Within r2SCAN meta-GGA, BC8 C is found to have a mean atomic volume of 6 Å³ per atom. As measured, C (Fd-3m) has a volume of 5.67 Å³/atom (293 K, diffraction).
A sheet of InTe in R3m (2 layers) was studied in PBE0@PBE, where its calculated energy band gap equals 2.0 eV. When InTe (P63/mmc) is measured, the band gap is 1.8 eV (film, 2 layers, scanning tunnelling spectroscopy).
Sn3Se2Te in P-3m1, #164 was studied in DFT (PBE), where its mean atomic volume equals 29 Å³ per atom.
Within DFT (PBEsol), a (001) thin film of W2Mo (film thickness ~14 Å) is found to have a WF of 4.2 eV.
a (100)-oriented La4N2S3 surface in Pnnm, #58 (film thickness 6.8 Å) was studied in DFT (PBE) (remark: doubtful: the cells may differ in a second way, such as a distortion that only some of them made, so their differences needn't come from the stated change), where its E_vac − E_VBM equals 4.7 eV.
Within PET-MAD-S 1.6 (machine-learned potential), Ir4Pd2ZnCuB4 in P1, #1 is found to have an incompressibility of 218 GPa.
Within DFT (PBEsol), Pd substituting for Pt (next to 2 Au and 10 Pt) in Pt7Au in Fm-3m (3.57% Pd) is found to have a N(E) within ~0.4 eV of EF of 1.272 states/eV per atom.
a (110)-oriented 3C-SiC surface (13.9 Å slab, dangling bonds saturated with H) was studied in vdW-DF, where its EA equals 3.4 eV.
Within r2SCAN meta-GGA, Pd3Ni3GeSi2 in P-6, #174 is found to have a N(E) within ~0.4 eV of EF of 0.238 states/eV per atom.
Cd incorporated on the Al sublattice (site 1 of 4) in CuAl7 in C2/m, #12 (1/21 substitution) was studied in DFT (PBEsol), where its energy of substitution equals 0.6 eV.
Within HSE06@PBE, a (110)-oriented zincblende CdS surface (film thickness 6.3 Å) is found to have an E_vac − E_VBM of 6.6 eV. When CdS (phase not stated) is measured, the ionisation energy is 6.7 eV (single crystal, (110) face, 1x1 surface).
The (100) surface of CaLaAlO4 in I4mm (3.7 Å film) was studied in DFT (PBEsol), where its E_vac − E_VBM equals 4.7 eV.
Within PBE+D3(BJ), a 2D sheet of BiSbTe3 in R3m, #160 (thickness 1 layer) is found to have an EA of 4.3 eV.
A 2D sheet of TaWS4 in Cm, #8 (thickness 1 layer) was studied in PBE+D3(BJ), where its E_vac − E_VBM equals 5.7 eV.
PbCdTe2 in R-3m was studied in BLYP (remark: doubtful), where its N(E) within ~0.2 eV of EF equals 0.097 states/eV per atom.
a (100)-oriented BaLaGaO4 surface in I4mm, #107 (film thickness 4.0 Å) was studied in optB88-vdW (remark: doubtful: it includes the strain energy of another functional's geometry), where its surface formation energy equals 1.0 J/m^2.